Formula; Symmetry; System; Functional; Remark; Top optical phonon [cm-1]; experimental value
Ge₂SSe; R-3m, rhombohedral; -; PET-MAD-S 1.6 (machine-learned potential); without LO-TO splitting; 241; -
BaAl₂ZrO₆; R32, rhombohedral; -; SevenNet-l3i5 (machine-learned potential); without LO-TO splitting; 719; -
SnSi₂O₆; C2, monoclinic; -; GGA-PBE; without LO-TO splitting; 1057; -
orthorhombic tridymite (SiO₂); C222₁, orthorhombic; -; PET-OMAD-S (machine-learned potential); without LO-TO splitting; 1231; SiO2 (P42/mnm): highest zone-centre phonon 966.2 cm⁻¹ (Raman)
rock salt InN; Fm-3m, cubic; -; SevenNet-0 (machine-learned potential); without LO-TO splitting; 267; InN (F-43m): highest zone-centre phonon 457 cm⁻¹ (film, Raman scattering)
Pt₃Cu; Pmmm, orthorhombic; at 7.5 GPa; MEAM (force field); without LO-TO splitting; 203; -
C15 TaV2; Fd-3m; -; MACE-MPA-0 (machine-learned potential); without LO-TO splitting; 241; -
Ga₅P₄As; Imm2, orthorhombic; -; PET-OMat-S+D3(BJ) (machine-learned potential); without LO-TO splitting; 384; -
WMoS4; P-6m2; -; GFN1-xTB (tight binding); "doubtful: it relaxed to a cell whose proportions differ from the given one's by over 8%; without LO-TO splitting"; 445; -
Ca₂Ge; Fm-3m, cubic; (001) biaxial strain, ε∥ = +4.5%, ε⊥ = 0; GGA-PBE; without LO-TO splitting; 184; -
Cd₃Zn; Pm-3m, cubic; -; SevenNet-l3i5 (machine-learned potential); without LO-TO splitting; 113; -
TaWO₄; Cmmm, orthorhombic; -; PET-OMAD-S (machine-learned potential); without LO-TO splitting; 721; -
NiPt₂; Fm-3m, cubic; -; r²SCAN; "doubtful; without LO-TO splitting"; 266; -
Li₃Ag; Fm-3m, cubic; +0.8% biaxial strain parallel to (001); MACE-MPA-0 (machine-learned potential); without LO-TO splitting; 332; -
Mg₄TiN₄; P-43m, cubic; with the lattice vectors of Mg₄ZrN₄; GGA-PBEsol; without LO-TO splitting; 570; -
t-HfO₂; -; -; GGA-PBEsol; without LO-TO splitting; 666; HfO2 (monoclinic, P21/c): highest zone-centre phonon 774 cm⁻¹ (highest Raman-active mode, Raman spectroscopy)